Computed values

## Mo3NiGe3Si (R3)
r²SCAN results
formation energy: -0.12 eV/atom

## SrPt4P6 (C2/m)
r²SCAN results
energy of the cheapest swap of two unlike atoms: 5.01 eV

## Al2PI2Br (I-42d)
PBE0 results
formation energy: -0.83 eV/atom

## LaTe3(010) slab (No. 63)
r2SCAN+D4 results
surface energy: 0.15 J/m2

## Sc2Sr2O5 (No. 46)
r²SCAN results
density: 4.28 g/cm³
energy above competing phases: 32 meV/atom
cohesive energy: 6.34 eV/atom

## CaBe3O4 (P-62c), (20-23) surface
r²SCAN results
surface energy: 1.13 J/m2

## GaPdLa (No. 62), H(i) center
r²SCAN results
binding energy of one added H atom: 0.18 eV
volume that one added H atom takes up: 4.3 Å³
change of the cell's net moment with one H atom added: 0.00 μB

## AcInGe (Cmcm), (001) surface
r²SCAN results
surface energy: 0.49 J/m2

## Al21NiLaNa2O35 (No. 2), He(i) center
r²SCAN results
binding energy of one added He atom: -0.27 eV
volume that one added He atom takes up: 1.3 Å³
change of the cell's net moment with one He atom added: 0.00 μB

## ThSr2O4(110) slab (No. 55)
r²SCAN results
surface energy: 1.00 J/m2

## Al2BeC2 (No. 156)
G0W0 from r2SCAN results
least direct gap by G0W0 from r2SCAN: 4.25 eV
excess of the least direct gap over the band gap by G0W0 from r2SCAN: 1.94 eV

## chalcopyrite ZnGeN2
the study of doping limits (r2SCAN, against HSE06's band edges) results
p-type doping limit above the valence-band top: 1.17 eV
n-type doping limit below the conduction-band bottom: -0.21 eV

## HfPb2O6 (No. 13)
r²SCAN results
volume: 13.2 Å³/atom

## spinel Zr3N4
r²SCAN results
remark: without LO-TO splitting
highest zone-center phonon frequency: 784 cm-1

## NaSbS2 (No. 1)
HSE results
computed band gap: 2.46 eV
measured: NaSbS2 (C2/c): optical gap 1.73 eV (at room temperature, by diffuse reflectance, on a powder)

## Ba2CaB2O6 (No. 12)
a hybrid's calculation of manganese's light (HSE06 ΔSCF on r2SCAN+U's structure, scaled to measurement) results
energy of Mn²⁺'s emission: 2.06 eV

## InMgCuBaSe4 (No. 82)
DD-RSH-CAM with spin-orbit coupling results
computed excess of the least direct gap over the band gap by DD-RSH-CAM: 0.31 eV

## WMgN2 (No. 187), spin-unpolarized
r²SCAN results
formation energy: -0.95 eV/atom

## Sc3V11C12 (C2/m)
r²SCAN results
shear modulus: 167 GPa
Young's modulus: 405 GPa

## BeZn3Te4 (No. 31), H(i) center
r2SCAN+rVV10, against HSE06's band edges results
defect's donor level, below the conduction-band bottom: 1.86 eV
defect's acceptor level, above the valence-band top: 0.76 eV
defect's deepest level, from the nearer band edge: 0.76 eV
formation energy of interstitial H⁺ at the valence-band top: 1.40 eV

## Li4WO5 (P-1), (010) surface
r²SCAN results
remark: may be polar
surface energy: 1.02 J/m2

## Zn2O4Se (No. 198)
r2SCAN, with faces that a learned potential relaxed and DFT didn't results
formation energy of a 5 nm particle, from slabs that a learned potential relaxed and DFT didn't: -1.206 eV per atom

## TaCuKRbSe4 (No. 22)
r2SCAN+rVV10 results
density: 4.84 g/cm³
energy above competing phases: 2 meV/atom
cohesive energy: 4.23 eV/atom

## Ti7O3 (No. 173)
GGA-PBEsol results
mean surface energy of the equilibrium shape: 2.14 J/m²
flatness of the equilibrium shape: 1
elongation of the equilibrium shape: 1.04
sphericity of the equilibrium shape: 0.95
formation energy of a 5 nm particle: -1.546 eV per atom